First-principles data

When Rh2Ni3 (space group Immm) (-0.75% biaxial strain in the (001) plane) is calculated with DFT-PBEsol, the volume is 11.6 Å^3/atom.
We ran optPBE-vdW on L12 PtNi3 (+3% uniaxial strain along [110]) and found that its volume is 12.5 Å^3/atom.
We ran DFT-HSE06 on Sc5HfN5 (space group C2/m, no. 12) (at 3 GPa) and found that its volume is 12.3 Å^3/atom.
In the lab, unstrained USi3 (Pm-3m) shows a volume of 16.36 Å³/atom (diffraction). When USi3 (space group Pm-3m) (+0.5% biaxial strain in the (001) plane) is calculated with r2SCAN+rVV10, the volume is 16.1 Å^3/atom.
When InBPAs (space group R3m, no. 160) is calculated with PET-OMAD-S (machine-learned potential), the volume is 17.9 Å^3/atom.
We ran DFT-r2SCAN on ScPdNiGa (space group P63mc) and found that its volume is 15.7 Å^3/atom.
We ran DFT-PBEsol on PdCoNi6 (space group Pmm2, no. 25) and found that its volume is 11.0 Å^3/atom.
We ran DFT-HSE06 on Rb4IrS4 (space group C2/m, no. 12) (remark: not the ground state) and found that its volume is 32.7 Å^3/atom.
When ZnCu7 (space group Fm-3m, no. 225) is calculated with MACE-MPA-0 (machine-learned potential), the volume is 12.3 Å^3/atom.
We ran rMS-RPBEl on Mg4Ag4Bi3Sb (space group I4mm) and found that its volume is 23.5 Å^3/atom.
When PtPdSi2 (space group P21/m) (-1% biaxial strain in the (100) plane) is calculated with DFT-r2SCAN, the volume is 14.8 Å^3/atom.
When Y6Si2PTe3 (space group C2/m) (+3% biaxial strain in the (001) plane) is calculated with DFT-PBEsol, the volume is 26.7 Å^3/atom.
We ran HSEsol on YZn2Sn2 (space group P4/nmm) and found that its volume is 22.1 Å^3/atom.
When SrSbVO5 (space group P-1) (-3% biaxial strain in the (100) plane) is calculated with SevenNet-0 (machine-learned potential), the volume is 15.6 Å^3/atom.
We ran DFT-PBEsol on Na2Sb2TeSe3 (space group P1) and found that its volume is 27.6 Å^3/atom.
When Ga2Te5 (space group Cmc21) (-0.8% uniaxial strain along [100]) is calculated with r2SCAN+D3(BJ), the volume is 32.2 Å^3/atom.
We ran DFT-r2SCAN on BaHfSb2O8 (space group C2/m, no. 12) and found that its volume is 17.0 Å^3/atom.
We ran HSEsol on MgHfNi4 (space group F-43m, no. 216) and found that its volume is 12.6 Å^3/atom.
We ran DFT-HSE06 on NbRu2Li (space group Fm-3m, no. 225) and found that its volume is 13.8 Å^3/atom.
When Pt7Pd (space group Fm-3m, no. 225) (at 12 GPa) is calculated with DFT-r2SCAN, the volume is 14.7 Å^3/atom.
When Zr4Pt2NiPd (space group P1, no. 1) (P1 order with 67% unlike pairs) is calculated with PET-OMat-S (machine-learned potential), the volume is 18.6 Å^3/atom.
Measurements on Na4NpO5 (I4/m) find a volume of 13.10 Å³/atom (298 K, diffraction). When Na4NpO5 (space group I4/m, no. 87) is calculated with DFT-PBEsol, the volume is 13.0 Å^3/atom.
When HfSn4Se10 (space group P-3m1, no. 164) (+1% biaxial strain in the (0001) plane) is calculated with CHGNet 0.3.0+D3(BJ) (machine-learned potential), the volume is 24.7 Å^3/atom.
Experiment gives unstrained CdTiO3 (Pna21) a volume of 11.03 Å³/atom (diffraction). We ran PET-OMat-S (machine-learned potential) on CdTiO3 (space group Pna21) (-2.25% biaxial strain in the (010) plane) and found that its volume is 11.2 Å^3/atom.